Q: What does r2SCAN give for the cesium beryllium phosphide CsBe4P3 (space group P4/mmm, No. 123) (remark: without LO-TO splitting)?
A: The highest zone-center phonon is 617 cm-1.

Task: estimate the PBEsol result for the Mn-Fe-Ni-Ga compound MnFeNiGa (space group F-43m, No. 216).
Answer: volume 11.4 Å³/atom

Q: What does PET-OMat-S (machine-learned potential) give for Rb2PdTeSe (space group Imm2) (remark: without LO-TO splitting)?
A: The highest zone-center phonon is 206 cm-1.

Q: What does PET-MAD-S 1.6 (machine-learned potential) give for Ga2Al3P2N3 (space group R3m, No. 160)?
A: The volume is 14.2 Å³/atom.

Task: estimate the r2SCAN result for the cesium rubidium bismuth fluoride CsRbBi2F8 (space group C2, No. 5) (remark: without LO-TO splitting).
Answer: highest zone-center phonon 429 cm-1

Task: estimate the PBEsol result for the beryllium carbide Be2C3 (space group Pnnm, No. 58).
Answer: bulk modulus 148 GPa

Q: What does HSEsol give for the Y-Zr-In compound Y2ZrIn2 (space group Immm, No. 71)?
A: The density of states within about 0.2 eV of the Fermi level is 0.849 states/eV per atom.

Task: estimate the PBEsol+SOC result for LiFeHf2O6 (space group R3).
Answer: magnetic moment 0.50 μB/atom

Task: estimate the LDA result for the Hf-Li-In compound Hf2LiIn (space group P4/mmm, No. 123).
Answer: volume 18.4 Å³/atom

Q: What does LDA give for zinc-blende CdS (space group F-43m)?
A: The volume is 24.4 Å³/atom.
In the lab, it shows a volume of 24.81 Å³/atom (diffraction).

Task: estimate the r2SCAN result for chalcopyrite CuBS2 (under biaxial strain of +2% in the (110) plane).
Answer: volume 14.5 Å³/atom

Task: estimate the PBEsol result for the Sr-Ag-Cd compound SrAg5Cd (space group I-4m2, No. 119) (fixed SrAg5In cell).
Answer: resistivity at 300 K 10.8 μΩ cm

Q: What does LDA give for the Hf-Zn-Al compound Hf2ZnAl3 (space group R-3m, No. 166) (remark: doubtful: it includes the strain energy of another functional's geometry)?
A: The formation energy is -0.45 eV/atom.

Task: estimate the PBEsol result for rock-salt zirconium nitride (space group Fm-3m, No. 225) (under uniaxial strain of -1.2% in the [001] direction).
Answer: volume 11.7 Å³/atom
Measurements on unstrained ZrN (Fm-3m) find a volume of 11.99 Å³/atom (diffraction).

Task: estimate the HISS result for YScIn2N4 (space group P4mm) (+1% biaxial strain in the (001) plane).
Answer: lowest optical phonon at the zone centre (negative if imaginary) 107.2 cm⁻¹

Task: estimate the r2SCAN-L result for the Ag-Au-Zn compound Ag2AuZn3 (space group R-3m, No. 166).
Answer: density of states within about 0.2 eV of the Fermi level 0.292 states/eV per atom

Q: What does PBEsol give for hcp iron (space group P6_3/mmc, No. 194) (under biaxial strain of +0.75% in the (11-20) plane) (remark: without LO-TO splitting)?
A: The highest zone-center phonon is 327 cm-1.

Q: What does SCAN give for Mg2Sn4Se5Te (space group P3m1, No. 156) (remark: doubtful: it includes the strain energy of another functional's geometry)?
A: The formation energy is -0.62 eV/atom.

Q: What does r2SCAN give for Ag4S3O3 (space group P1) (+2% biaxial strain in the (100) plane, other dimensions held) (remark: without LO-TO splitting)?
A: The highest zone-center phonon is 512 cm-1.

Task: estimate the mTASK result for Al5P2As2Sb (space group Imm2, No. 44).
Answer: electron effective mass 0.32 m_e

Task: estimate the MACE-MPA-0 (machine-learned potential) result for La3As2S (space group P-3m1, No. 164).
Answer: formation energy -1.80 eV/atom

Task: estimate the PBEsol+D3(BJ) result for K2HOCl (space group P2_1/m, No. 11) (remark: doubtful).
Answer: hole mass (harmonic mean over directions) 3.128 m_e

Q: What does PBEsol give for B2NP (space group R3m, No. 160)?
A: The bulk modulus is 223 GPa.

Task: estimate the PET-MAD-S 1.6 (machine-learned potential) result for the tungsten ruthenium nitride W3RuN4 (space group P-3m1, No. 164).
Answer: volume 10.1 Å³/atom